Calculated properties

When BaFeF₄ [Cmc2₁] is calculated with HSE, the calculated minimum vertical gap between the valence and conduction bands is 4.08 eV and the calculated E_gap with SO coupling is 4.05 eV.
When As₂OS₂ [P-1] is calculated with AMSET without the carriers' screening of phonons (r2SCAN's bands fitted to HSE06's, with spin-orbit coupling), the μe (AMSET, 600 K) is 8 cm²/(V s), the n-type PF_max at 600 K calculated with AMSET is 5.8 μW/(cm K²), the n-type Seebeck coefficient S (10¹⁹ cm⁻³, 600 K, AMSET) is -415 μV/K, the peak n-type ZT at 600 K with an assumed lattice thermal conductivity is 0.29, the μe (AMSET, 600 K, second-best axis) is 2 cm²/(V s) and the polar optical phonon scattering rate of electrons in the pure crystal at 600 K is 332.7 per ps.
We ran Boltzmann equation in r2SCAN, with Yb's mass set to 40 on YbMg₂Bi₂ [P-3m1] (temperature: 300, mass of: Yb, mass: 40.0) (remark: without scattering by electrons) and found that its average lattice thermal conductivity at room temperature (BTE, r2SCAN) with the atomic mass of one element changed is 4.94 W/(m·K), its lattice thermal conductivity along the most conductive direction at room temperature (BTE, r2SCAN, atomic mass of one element changed) is 5.25 W/(m·K), its lattice thermal conductivity along the least conductive direction at room temperature (BTE, r2SCAN, one element's atomic mass modified) is 4.78 W/(m·K), its ratio of maximum to minimum directional lattice thermal conductivity at room temperature from the Boltzmann transport equation with r2SCAN and an altered atomic mass for one element is 1.10, its isotopically pure average lattice thermal conductivity at room temperature (r2SCAN, BTE, one element's mass changed) is 4.97 W/(m·K) and its κph,a (300 K, r2SCAN BTE, modified mass for one atomic species) is 4.78 W/(m·K).
When Ca₃Au [Pm-3m] is calculated with r²SCAN, the root-mean-square Fermi speed ⟨v_F²⟩^(1/2) is 2.76 10⁵ m/s.
We ran r²SCAN on Ca₆ThO₈ [Fm-3m] and found that its mass density is 4.29 g cm⁻³, its energy relative to competing phases is 160 meV atom⁻¹ and its cohesive energy (E_coh) is 6.00 eV per atom.
When orthorhombic Cu₈GeS₆ (temperature: 300) is calculated with Boltzmann equation in the hybrid HSE06, the average fractional linewidth Γ/ω at room temperature from the HSE06 phonon BTE is 21.68 %.
We ran r2SCAN+rVV10 on rock-salt YTe [Fm-3m] and found that its average volume per atom is 29 Å3/atom. In experiments on it, the volume is 28.30 Å³/atom (diffraction).
We ran r²SCAN on a (201)-oriented surface of Sc₂Ni₂Zn [P4/mbm] (spin-restricted) and found that its γ_surf is 1.4 J m⁻².
We ran r²SCAN on Dy₂RhGa₃ [Cm] and found that its average volume per atom is 20 Å3/atom.
We ran a calculation of effective masses (r2SCAN on HSE06's structure, without spin-orbit coupling) on ZrNbO4F [Pmma] and found that its electron density-of-states effective mass is 1.08 m0, its DOS effective mass md* for holes is 3.54 m0, its ⟨mh*⟩ is 2.33 m0, its minimum CB to CB+1 separation ΔE_min around the CBM is 0.43 eV, its electron effective mass in the lightest direction is 0.28 m0 and its m*e along the heaviest axis is 11.48 m0.
We ran r2SCAN with the coupling to phonons on skutterudite NiP₃ and found that its r2SCAN electronic specific heat coefficient γ, including any spin-orbit correction is 7.39 mJ/(mol K²).
When a (130)-oriented surface of Hf₂ZrZnN [Cmcm] is calculated with r²SCAN, the work function Φ is 3.8 eV.
We ran vdW-DF3-opt2 on HfSe₅ [Cmcm] and found that its formation enthalpy is -0.7 eV per atom.
We ran r²SCAN on the (10-11) surface of NiRu3 [P63/mmc] (no spin) and found that its γ_surf is 3.0 J m⁻².
When a (021)-oriented surface of WF₆ [Pnma] is calculated with r2SCAN+rVV10, the γ_surf is 0.1 J m⁻².
We ran GGA-PBEsol on LiHf₃Te₆ [P-3m1] and found that its phonon-limited resistivity along the most conductive direction at room temperature is 53.86 micro-ohm cm, its electrical resistivity anisotropy ratio (max/min) is 12.49, its phonon-limited electrical resistivity at 77 K from the Ziman formula is 17.34 micro-ohm cm, its phonon-limited temperature coefficient of resistivity α (300 K) is 0.341 % per K, its Drude relaxation time at room temperature is 6.8 fs and its plasma frequency (PBEsol) is 3.03 eV.
We ran r2SCAN+rVV10 on the (110) surface of Cs2CuO2 [I4/mmm] and found that its work function Φ is 3.1 eV.
We ran r²SCAN on a (20-3)-oriented surface of La₄IrO₇ [C2/m] and found that its work function Φ is 3.6 eV.
When V₂O₃(SeO₄)₂ [C2/c] is calculated with G0W0@r2SCAN, the calculated minimum direct G0W0 band gap without excitonic effects is 4.21 eV.
We ran phonons alone in r2SCAN, at 300 K on Tc4Al3 [I4/mmm] and found that its r2SCAN electron mean free path at room temperature, including any spin-orbit correction is 9.9 nm and its resistivity due to electron-phonon scattering at room temperature is 22.97 micro-ohm cm.
We ran DD-RSH-CAM with spin-orbit coupling on ZrO2 [P42/nmc] and found that its calculated DD-RSH-CAM direct–fundamental gap difference Eg,dir − Eg is 0.08 eV.
When B32 NaIn is calculated with phonons alone in r2SCAN, at 300 K, the r2SCAN electron mean free path at room temperature, including any spin-orbit correction is 19.7 nm and the r2SCAN electron-phonon resistivity at room temperature, SOC-corrected where applicable is 27.50 micro-ohm cm.
When Ti₃AlC [Pm-3m] is calculated with r²SCAN, the transport spin polarization (negative if minority spins dominate) is 0.00 %, the minimum directional plasma frequency is 3.14 eV, the maximum plasma frequency over all directions is 3.14 eV, the resistivity scaling figure of merit ρ0 × λ is 16.3 10⁻¹⁶ Ω m², the best-axis resistivity scaling figure of merit ρ0 × λ is 16.3 10⁻¹⁶ Ω m² and the resistivity × electron MFP, worst axis is 16.3 10⁻¹⁶ Ω m².
When Ti₄SiN₃ [P6₃/mmc] is calculated with r²SCAN, the middle principal plasma frequency normalised by the highest is 1, the solar-weighted absorptance of a planar surface is 35 %, the light transmittance τv of a layer of thickness 10 nm under daylight illumination is 23 %, the LSPR quality factor −ε′/ε″ (λ = 633 nm) is 0.469, the reflectivity R(λ = 633 nm) is 68 % and the polarization contrast in reflectance at 633 nm is 12 points.
When Pt₄B₃ [C2/c] is calculated with r2SCAN, from the optical spectrum, the ωp,intra is 4.66 eV.
We ran r²SCAN on AgTa₂Te₄ [Pm] and found that its shear modulus is 25 GPa and its E is 65 GPa.
When MgAl₂SnAs₄ [I-42m] is calculated with HSEsol, the formation enthalpy is -0.5 eV per atom.
When Ca₂TiO₄ [P4₁22] is calculated with r2SCANh, the ε(0) is 16.
When LaSc₃ZrSe₈ [R-3m] is calculated with a learned potential, quasi-harmonic to first order, on a structure that the potential relaxed and DFT didn't, the average linear thermal expansion coefficient at room temperature (machine-learning potential) is 8.0 ×10⁻⁶ K⁻¹, the MLIP-predicted mean CLTE, 300 K to 1000 K is 8.4 ×10⁻⁶ K⁻¹, the average Grüneisen parameter at room temperature from a machine-learning potential is 0.799, the thermal pressure coefficient at room temperature from a machine-learning potential is 1.16 MPa/K, the lattice thermal expansion coefficient (1/a)(da/dT) at room temperature with an ML potential is 9.3 ×10⁻⁶ K⁻¹ and the linear thermal expansivity parallel to b at room temperature (machine-learned force field) is 9.3 ×10⁻⁶ K⁻¹.
When Ti₂W₂C₃ [C2/m] is calculated with r²SCAN, the middle principal plasma frequency normalised by the highest is 0.97, the solar-weighted absorptance of a planar surface is 46 %, the light transmittance τv of a layer of thickness 10 nm under daylight illumination is 21 %, the LSPR quality factor −ε′/ε″ (λ = 633 nm) is 0.00, the reflectivity R(λ = 633 nm) is 52 % and the polarization contrast in reflectance at 633 nm is 3 points.
When GdVB₄ [Pbam] is calculated with r²SCAN (remark: the magnetic order is undecided), the net spin moment is 1.2 Bohr magnetons per atom.
When a (01-11)-oriented surface of Y₂O₂Se [P-3m1] is calculated with r²SCAN, the γ_surf is 0.7 J m⁻².